Task: estimate the r²SCAN result for Mn₂Rh₄AlSb (manganese rhodium aluminum antimonide) (#123).
Answer: net spin moment 1.25 μ_B/atom

Task: estimate the HSE result for Sr₂GdTaO₆ (strontium gadolinium tantalum oxide) (#87).
Answer: largest atomic magnetic moment 6.84 μB, volume magnetization μ_0M 0.57 T and energy change from FM to the most stable non-FM ordering 0.0 meV per magnetic atom

Q: What does GGA-PBE give for Al₃C₂N₃ (#8)?
A: The density ρ is 2.95 g/cm^3 and the cohesive energy per atom is 5.59 eV per atom.

Task: estimate the r²SCAN result for LiFeS2 (Cm).
Answer: largest atomic magnetic moment 3.46 μB, volume magnetization μ_0M 0.00 T and energy change from FM to the most stable non-FM ordering -250 meV per magnetic atom

Q: What does GGA-PBE give for Ca₅I₂O₁₂ (#1)?
A: The theoretical direct band gap is 2.66 eV.

Q: What does r²SCAN give for the Mn-Pd-Ga compound Mn₅PdGa₃ (#2) (remark: the magnetic order is undecided)?
A: The net spin moment is 0.08 μ_B/atom.

Q: What does r²SCAN give for YSc₄N₅ (yttrium scandium nitride) (#139)?
A: The theoretical direct band gap is 0.43 eV.

Q: What does r²SCAN give for LiTlGe₂O₆ (#163)?
A: The net spin moment is 0.00 μ_B/atom.

Task: estimate the r²SCAN result for K₂MnBr₆ (potassium manganese bromide) (#87).
Answer: cell volume per atom 30.3 Å3/atom

Q: What does r²SCAN+rVV10 give for Cs2SnO2Se (Cmcm)?
A: The net spin moment is 0.00 μ_B/atom.

Q: What does r²SCAN give for the Fe-Rh-Pd compound Fe₄RhPd₃ (#12)?
A: The cell volume per atom is 13.7 Å3/atom.

Task: estimate the HSE06+D3 result for Ba3Sc2O5Br2 (I4/mmm).
Answer: theoretical energy band gap 5.25 eV

Task: estimate the GGA-PBE result for VO₂ (vanadium oxide) (#14).
Answer: largest atomic magnetic moment 0.83 μB, volume magnetization μ_0M 0.42 T, magnitude of the spin polarization at the Fermi level 100 % and energy change from FM to the most stable non-FM ordering 22 meV per magnetic atom

Task: estimate the GGA-PBE result for Li2NiF4 (Imma).
Answer: G 27 GPa and elastic modulus (E) 71 GPa

Task: estimate the HSE06 with spin-orbit coupling result for paraelectric SbSI.
Answer: offset of the lowest direct bandgap above the fundamental bandgap (HSE06 hybrid functional with spin–orbit interaction) 0.13 eV and spin–orbit lowering of the HSE06 gap E_g 0.23 eV

Q: What does a Pourbaix diagram (r²SCAN+U, with tabulated energies of ions and oxides) give for LiFe5O8 (R3m) (pH: 7)?
A: The Gibbs free energy relative to the stable Pourbaix phases at 1.23 V and pH 7 is 0.07 eV per atom, the fraction of non-O, non-H atoms dissolved or released as gas at pH 7 and 1.23 V is 17 % and the volume ratio of oxygen-containing solid products to the parent phase at pH 7 and 1.23 V is 0.9.